DFT results

* orthorhombic Cu2HgSnSe2Te2 (space group Fmm2): SevenNet-0 (machine-learned potential) (remark: without LO-TO splitting) highest phonon wavenumber at q = 0 (without LO–TO splitting) 178 cm-1
* orthorhombic ordered Mn2Ga0.5Al0.5 (space group Cmmm): r²SCAN+rVV10 atomic volume 11.3 Å^3/atom
* CuGa2AsSe2 (space group I-4m2): GGA-PBEsol atomic volume 21.9 Å^3/atom
* orthorhombic Sr2Y2AgAuSe2Te4 (space group Amm2): HSE computed E_g 1.55 eV
* TaOsRh2 (space group P4/mmm): MACE-MPA-0 (machine-learned potential) E_f -0.43 eV/atom
* tetragonal CaY2Ag2Au (space group I4mm): HSE computed E_g 0.00 eV
* Li2TlP (space group Fm-3m): r²SCAN+D3(BJ) atomic volume 17.4 Å^3/atom
* trigonal TaMoS3Se (space group P3m1): revTPSS computed E_g 0.00 eV
* monoclinic Ti2NbV2Fe (space group C2/m), -1.5% (100) biaxial strain: r²SCAN (remark: doubtful: the average over energy may be far from the value at the Fermi level itself, and can even change the other way) density of states within about 0.2 eV of the Fermi energy 0.808 states/eV per atom
* rhombohedral Ir2NiAg2 (space group R-3m): GGA-PBEsol density of states within about 0.2 eV of the Fermi energy 0.920 states/eV per atom, spin polarization near the Fermi level -12.86 %, VRH shear modulus G 92.81 GPa, polycrystalline Young's modulus (Hill) 243.7 GPa, elastic tensor component C11 417.9 GPa, elastic tensor component C12 156.6 GPa
* rhombohedral Hf2Mo3Pt (space group R-3m), keeping the Hf2Ta3Pt lattice: HSEsol computed E_g 0.00 eV
* monoclinic Li2SrI4 (space group C2/m), keeping the Li2CaI4 lattice: HSE minimum optical phonon frequency ω_min at the Γ point (imaginary modes negative) 27.95 cm-1
* tetragonal YNiSi (space group P4/nmm): PET-OMat-S (machine-learned potential) minimum optical phonon frequency ω_min at the Γ point (imaginary modes negative) 120.9 cm-1
* trigonal Sc2InN3 (space group P-3m1), -0.5% [0001] uniaxial strain: HSE computed E_g^dir 3.357 eV
* rhombohedral Sn4PbSeTe4 (space group R3m): r²SCAN (remark: without LO-TO splitting) highest phonon wavenumber at q = 0 (without LO–TO splitting) 141 cm-1
* Na3Ag2AuCl6 (space group C2/m): HSE (remark: doubtful) directional harmonic mean hole mass ⟨1/m_h*⟩⁻¹ 2.307 m₀
* rhombohedral Zr2WTi3 (space group R-3m): DFT-LDA density of states within about 0.2 eV of the Fermi energy 1.748 states/eV per atom
* tetragonal Mg2Cd2ZnSe5 (space group I-4m2): MVS average electron effective mass 0.20 m₀
* stannite-type copper manganese tin sulfide, +1.5% (110) biaxial strain: GGA-PBEsol atomic volume 19.9 Å^3/atom
* Ag2In2SeS3 (space group C2), +1.5% biaxial strain in the (001) plane, other dimensions held: GW (G0W0@PBE) computed E_g^dir 0.970 eV
* tetragonal trititanium aluminide (space group I4/mmm): HSE atomic volume 16.6 Å^3/atom [observed: Ti3Al (P63/mmc): volume = 16.72 Å³/atom (300 K, diffraction)]
* BaS (space group R3m), on the lattice of SrS: evGW0@PBEsol computed E_g^dir 3.442 eV [observed: unstrained BaS (NaCl type, Fm-3m): smallest direct gap = 3.94 eV (single crystal, 2 K, direct gap at X point)]
* Ti4Co3Cu (space group Pmmm), +4.5% shear strain between [100] and [010]: EAM (force field) E_strained − E_unstrained 7.819 meV/atom, shear stress 3.908 GPa
* orthorhombic Cd3ZnTe2S2 (space group Pmm2): MACE-MPA-0 (machine-learned potential) bulk modulus K 44 GPa